DFT results

| Formula | Space group | Case | Theory | Theoretical band gap [eV] | measured |
|---|---|---|---|---|---|
| KNa2Cu3P2 | R-3m | - | HSE06 | 1.4 | - |
| rhombohedral PtTe | R3̄m | -0.8% (0001) biaxial strain | LDA | 0.0 | unstrained PtTe (R-3m): band gap 0 eV (a metal, no gap) |
| tetragonal Mo₂RuNi | I4/mmm | - | HSE06 | 0.0 | - |
| tetragonal BeHgS₂ | P4̄m2 | - | DD-RSH-CAM | 2.3 | - |